DFT results

We ran GGA-PBE on cubic TiSrO3 in Pm-3m (remark: without LO-TO splitting) and found that its highest-frequency Γ mode without LO–TO splitting is 513 cm^-1. Measurements on TiSrO3 (Pm-3m) find a highest zone-centre phonon of 546 cm⁻¹ (cubic perovskite, earlier experimental reports).
We ran r2SCAN+D4 on Al4Te2SeS in P3m1 (remark: without LO-TO splitting) and found that its highest-frequency Γ mode without LO–TO splitting is 457 cm^-1.